As measured, SnO2 (P42/mnm) has a volume of 11.92 Å³/atom (diffraction). At the rigid-ion Morse (force field) level, pyrite-type SnO2 (space group Pa-3) shows a volume of 11.1 Å³ per atom.

At the GGA-PBEsol level, Hf2SrBaO6 (space group Fm-3m, no. 225) shows an electron effective mass of 0.46 electron masses.

At the GGA-PBEsol level, a neutral Al vacancy (site 2 of 2) in ScGaAl2O6 (space group Cm) (30-atom cell) shows a mean outward shift of the defect site's first shell of neighbours of 0.118 Å and a largest shift of a host atom of 0.291 Å.

At the GGA-PBEsol level, the ZnPd3(0001) surface (space group P63/mmc, no. 194) (4.5 Å film) (remark: doubtful: it includes the strain energy of another functional's geometry) shows a surface energy of 1.54 J/m².

According to HSE03, the neutral Se vacancy in a sheet of Sc2SeTe2 (35-atom cell) (remark: doubtful) has an ionization energy of 4.55 eV.

According to PET-MAD-S 1.6 (machine-learned potential), the PtSrSi(001) surface (space group P213, no. 198) (6.5 Å film) has a surface energy of 1.16 J/m².

Experimentally, GaN (P63mc) has a formation enthalpy of -100 kJ/mol. According to SevenNet-0 (machine-learned potential), hexagonal gallium nitride has a formation energy of -0.51 eV per atom.

According to DFT-LDA, the Si2CGe(11-20) surface (space group R3m, no. 160) (5.0 Å film) has a density of states within about 0.2 eV of the Fermi level of 0.301 states/eV per atom.

At the GGA-PBE level, a neutral Al vacancy (next to 1 As and 3 P) in Al2PAs (space group R3m) (52-atom cell, from the pure elements) (remark: doubtful) shows a formation energy of 4.72 eV.

According to GGA-PBEsol, the ordered Hf0.5Ti0.5(010) surface (space group Cm, no. 8) (7.6 Å film) has a mean distance to the nearest neighbour of 2.823 Å, a distance between the film's outermost nuclei of 6.004 Å and a shortest distance between two atoms of 2.752 Å.

At the GGA-PBEsol level, the neutral O vacancy in rock-salt manganese(II) oxide (space group Fm-3m, no. 225) (32-atom cell) (remark: not the ground state) shows a density of states within about 0.4 eV of the Fermi level of 0.560 states/eV per atom, a spin polarisation near the Fermi level of 10.93 %, a net spin moment of the cell of 70.92 μB and a largest spin moment on one atom of 4.134 μB.

According to GGA-PBE, the neutral Al vacancy (site 2 of 3) in ordered Ga0.5Al0.5N (space group P3m1, no. 156) (48-atom cell) has a mean outward shift of the defect site's first shell of neighbours of 0.239 Å and a largest shift of a host atom of 0.240 Å.